DFT (PBEsol) run on InB3As4 in Cm (remark: without LO-TO splitting) finished: highest optical phonon frequency at Γ = 653 cm-1
DFT-LDA run on MgZn2SeTe2 in I-4m2 finished: theoretical bandgap energy = 1.49 eV
DFT (r2SCAN) run on Ba2Al7Ge in P-4m2 finished: ΔE_f = -0.29 eV atom⁻¹
DFT (PBEsol) run on CaCu in R-3m finished: ΔE_f = -0.08 eV atom⁻¹
DFT (PBEsol) run on Sc2C in Pnnm finished: DOS within ~0.2 eV of E_F = 1.114 states/eV per atom, direction-averaged Drude plasma frequency = 1.582 eV, bulk resistivity × MFP, directional mean = 26.22 10⁻¹⁶ Ω m²
DFT (r2SCAN) run on Ag2ZnPbTe4 in I-42m, pressure: 2 GPa (remark: without LO-TO splitting) finished: highest optical phonon frequency at Γ = 193 cm-1
optB88-vdW run on MgMo2Au3 in P4/mmm (remark: doubtful: it includes the strain energy of another functional's geometry) finished: ΔE_f = 0.03 eV atom⁻¹
DFT (PBEsol) run on In2Ga2AlP5 in R3m (remark: doubtful) finished: ε(0) = 13.0
hybrid DFT (HSE06) run on Li2InAlSe4 in I-42m finished: ΔE_f = -1.12 eV atom⁻¹
DFT (PBEsol) run on Na4SeS3 in P3m1 (remark: doubtful) finished: hole effective mass m_h* harmonically averaged over directions = 0.765 m₀
PET-OMAD-S (machine-learned potential) run on hexagonal close-packed magnesium metal finished: elastic stiffness constant C44 = 18.27 GPa, VRH Poisson's ratio = 0.266, polycrystalline P-wave velocity = 5.853 km s⁻¹, transverse wave speed c_T in a polycrystalline solid = 3.303 km s⁻¹, Debye temperature from elastic wave velocities = 388.0 K [lab value: C44 16.39 GPa (single crystal, 298 K, adiabatic, ultrasonic pulse), Poisson's ratio 0.29 (polycrystal, 295 K), longitudinal speed of sound 5.7 km/s (298 K), transverse speed of sound 3132 m/s, or 3.132 km/s (polycrystal, 298 K, as-extruded, textured, shear polarised along extrusion direction, ultrasonic pulse), Debye temperature 400 K (hcp)]
mBEEF run on LiSrIrH6 in F-43m finished: volume per atom = 11.0 Å³/atom
DFT (r2SCAN) run on Pb2HgSnS4 in Pmm2 finished: DOS within ~0.2 eV of E_F = 0.106 states/eV per atom
DFT (PBEsol) run on Cd3Zn2Te5 in R3m finished: theoretical minimum direct energy gap = 0.686 eV [lab value: Zn0.40Cd0.60Te (alloy, F-43m): band gap 1.84 eV (film, 4.5 K, exciton photoluminescence plus binding energy)]
DFT (r2SCAN) run on TiNb3Co4Ni2Al2 in Cm finished: ρ_calc = 7.768 g/cc, average nearest-neighbour interatomic distance = 2.466 Å, length of lattice vector a = 8.454 Å, length of lattice vector b = 5.501 Å, c-axis length = 7.066 Å, β angle of the conventional unit cell = 107.3 °
DFT (PBEsol) run on TaNbCo4Al6 in I4/mmm, -0.5% (100) biaxial strain finished: theoretical bandgap energy = 0.00 eV
hybrid DFT (HSE06) run on In2Al5Sb4As3 in R3m, pressure: 1 GPa finished: volume per atom = 27.6 Å³/atom
rVV10 run on InSb3SSe5 in Cm (remark: doubtful: the gap is so narrow that the bands may be inverted) finished: electron effective mass m* = 0.28 m₀
PET-OMat-S (machine-learned potential) run on ZrRhPdPt in Pmmm (remark: without LO-TO splitting) finished: highest optical phonon frequency at Γ = 195 cm-1
DFT (r2SCAN) run on AlB4N5 in I-4, +4.5% (001) biaxial strain finished: lattice strain Δd/d_0 of the (001) planes = -2.847 %
DFT (PBEsol) run on LiTiRhPb in F-43m, at the lattice parameters of LiZrRhPb finished: lowest ω_opt(Γ) (< 0 if imaginary) = 139.7 cm-1, birefringence Δn (n_e − n_o) = 0.000
DFT (PBEsol) run on SrCaNI in P-3m1, -1.5% (0001) biaxial strain finished: lowest ω_opt(Γ) (< 0 if imaginary) = 48.98 cm-1, relative permittivity ε_r (electronic contribution, averaged over directions) = 5.867, zero-frequency electronic refractive index (directional average) = 2.422, birefringence Δn (n_e − n_o) = 0.011
DFT (r2SCAN) run on BeO (beryllia) in Pm-3n, pressure: 10 GPa (remark: without LO-TO splitting) finished: highest optical phonon frequency at Γ = 1090 cm-1 [lab value: BeO (bromellite, P63mc) at ambient pressure: highest zone-centre phonon 1097 cm⁻¹ (Raman)]
GFN1-xTB (tight binding) run on InAl4PAs4 in R3m, -1.5% uniaxial strain along [0001] finished: volume per atom = 22.4 Å³/atom